Calculated properties

compound	space group	case	measured	theory	remark	result
Fe5PtNi4	Pmmm	-	-	GGA-PBE	without LO-TO splitting	maximum zone-center phonon frequency (no LO-TO splitting) 271 cm^-1
(100) TiGeO4 surface	Pmn2_1	film thickness 7.3 Å	-	GGA-PBEsol	-	ionization energy 6.1 eV
indium gallium zinc oxide	R3m	Al dopant on a Ga site (Al_Ga), 1 out of 4	-	RPBE	doubtful: it includes the strain energy of another functional's geometry	substitutional energy -2.7 eV
γ-trigermanium tetranitride	-	-	-	r²SCAN	doubtful	mh* (harmonic average over directions) 0.915 m_0
calcium metavanadate	C2/m	-	-	GGA-PBE	-	min. internuclear distance 1.640 angstrom
NbC	I4/mmm	neutral Nb vacancy, under -0.8% of biaxial strain in the (001) plane, 32-atom cell, Nb-rich	-	MACE-MPA-0 (machine-learned potential)	-	formation enthalpy 4.4 eV
(0001) indium metal surface	P6_3/mmc	film thickness 8.3 Å	In (phase not stated): mean surface energy 0.674 J/m² (high temperature, printed temperature unit doubtful)	GGA-PBE	-	γ_surf 0.3 J m-2
molybdenum mononitride	-	film, in (11-20) orientation,, ≈9 Å thick, Mo → Nb substitution at the outermost Mo sites	-	GGA-PBEsol	-	electron work function 4.0 eV
TiVSi4	Amm2	(010) surface, 3.5 Å film	-	GGA-PBEsol	-	density of states within about 0.2 eV of the Fermi energy 1.221 states/eV per atom
Ta2V	I4/mmm	neutral vanadium vacancy defect (Va_V), Ta-rich limit, 27-atom supercell	-	GGA-PBEsol	-	formation enthalpy 2.4 eV
Mg2SnGeO6	R3	neutral O vacancy defect (Vac_O) (site 2 of 2), 40-atom supercell, elemental reference states	-	PBE+D3(BJ)	doubtful: it includes the strain energy of another functional's geometry	formation enthalpy 4.9 eV
CsKS3	Cmc2_1	-	-	PBEsol+D3	-	volume per atom 28 Å³/atom
NbS2Br2	C2/m	-	-	PBE+D3(BJ)	-	calculated density 4.407 g cm⁻³; mean nearest-neighbor separation 2.395 angstrom; cell parameter a 6.544 angstrom; b-axis lattice constant 11.33 angstrom; cell length c 6.864 angstrom; lattice parameter β (conventional cell) 110.2 degrees
BeGeAsP	Pm	-	-	AM05	doubtful: it includes the strain energy of another functional's geometry	formation energy referenced to the R3m phases of BeGeAs2 and BeGeP2 7.143 meV per atom
(110) LaAu2Sn surface	Fm-3m	film thickness 10.3 Å	-	MACE-MPA-0 (machine-learned potential)	-	γ_surf 0.7 J m-2
GaAl3O6	R3	Si substituting for Ga, 1 in 4	-	GGA-PBE	-	cell parameter a 4.878 angstrom; cell length c 13.27 angstrom; average distance from the impurity site to the 6 nearest atoms 1.862 angstrom; volume change per atom 0.388 %
Ga4AlAs4Sb	Cm	-	-	GFN1-xTB (tight binding)	-	volume per atom 24 Å³/atom
CdMnSe2	C2/m	-	-	GGA-PBEsol	-	cell parameter a 6.768 angstrom; b-axis lattice constant 3.870 angstrom; cell length c 6.344 angstrom
ordered Al0.5Ga0.5Se	-	ultrathin sheet	-	PBE0@PBE	doubtful	ionization energy 6.6 eV
wurtzite beryllium monoxide	-	neutral O vacancy defect (Vac_O), 36-atom supercell	-	GGA-PBEsol	-	average outward relaxation of the first-neighbor shell around the defect -0.046 angstrom; maximum host-atom displacement 0.050 angstrom
(11-20) ordered Mg0.5Zn0.5O surface	R-3m	film thickness 4.6 Å	Mg0.5Zn0.5O (alloy, P63mc): band gap 4.5 eV (film)	PBE+D3(BJ)	-	calculated lowest direct bandgap 0.265 eV
BaSrZrTiO6	Pmm2	-	-	rigid-ion Morse (force field)	doubtful	Debye temperature from elastic constants 570.7 K
(100) CoCu surface	C2/m	film thickness 16.2 Å	-	GGA-PBEsol	-	magnetic moment per atom 0.8 μ_B/atom
(10-10) ZrTa2C3 surface	P-3m1	film thickness 8.3 Å	-	PET-OMAD-S (machine-learned potential)	-	γ_surf 4.0 J m-2